Simulation summary

BiSbSe2Te (#160) ([1-100] axis strained uniaxially by +2%) was studied in PBE+D3(BJ), where its volume equals 29.0 Å³ per atom.
Within DFT-PBEsol, Ge3Si7 (#160) (biaxially strained by +1.6% in the (010) plane) is found to have a volume of 21.4 Å³ per atom.
Within PET-OMat-S+D3(BJ) (machine-learned potential), Y2Al3BN6 (#8) (at 1.5 GPa) is found to have a volume of 11.9 Å³ per atom.
Within PW91, L12 Ni3Fe is found to have a volume of 11.1 Å³ per atom. In the lab, it shows a volume of 11.14 Å³/atom (diffraction).
Within DFT (LDA), WMo3C4 (P63/mmc) (-2.4% biaxial strain in the (0001) plane) is found to have a volume of 9.8 Å³ per atom.
Within DFT-PBEsol, Cd3ZnS3Se (#6) is found to have a volume of 24.2 Å³ per atom.
ScAlN2 (#164) (biaxially strained by -0.75% in the (0001) plane) was studied in DFT-PBEsol, where its volume equals 9.6 Å³ per atom.
Within optB88-vdW, AsPTe3 (#12) is found to have a volume of 29.5 Å³ per atom.
Ni2NH (#115) was studied in DFT-PBE, where its volume equals 8.4 Å³ per atom.
Within PET-OMat-S (machine-learned potential), Mn3RhN (#221) (at 3 GPa) is found to have a volume of 11.7 Å³ per atom.
Within DFT-r2SCAN, CdIn2SiO6 (#187) is found to have a volume of 12.7 Å³ per atom.
Within DFT (LDA), NiSi2 (#225) is found to have a volume of 12.8 Å³ per atom. Measurements on NiSi2 (Fm-3m) find a volume of 13.17 Å³/atom (diffraction).
Within DFT-PBEsol, Y2TaNbO8 (#3) (at 12 GPa) is found to have a volume of 11.3 Å³ per atom.
Ge3Sn (#12) was studied in MACE-MPA-0 (machine-learned potential), where its volume equals 26.4 Å³ per atom.
Within DFT-PBE, ZnMn2O4 (#74) (biaxially strained by -0.5% in the (001) plane) is found to have a volume of 10.9 Å³ per atom. Experiment gives unstrained ZnMn2O4 (I41/amd) a volume of 10.80 Å³/atom (diffraction).
Within DFT-PBEsol, Al2AsSb (#156) is found to have a volume of 26.0 Å³ per atom.
Within DFT-r2SCAN, Zr3AlC2 MAX phase (P63/mmc) is found to have a volume of 16.0 Å³ per atom.
rock salt YBi was studied in DFT-PBEsol, where its volume equals 30.3 Å³ per atom.
Within MACE-MPA-0 (machine-learned potential), IrCoNi2Si4 (#6) is found to have a volume of 12.7 Å³ per atom.
Within PET-MAD-S 1.6 (machine-learned potential), Al2S3 (#167) is found to have a volume of 17.3 Å³ per atom.
Within PBE+D3(BJ), Bi2TeSe (#156) is found to have a volume of 31.1 Å³ per atom.
Ba2RuNbO6 (P4/mmm) (-1.5% biaxial strain in the (110) plane) was studied in SevenNet-l3i5 (machine-learned potential), where its volume equals 13.6 Å³ per atom.
Within DFT-PBE, Pb2TiNbO6 (#123) is found to have a volume of 13.1 Å³ per atom.
Within PBE+U, Ca6Mn5O15 (#155) is found to have a volume of 12.5 Å³ per atom.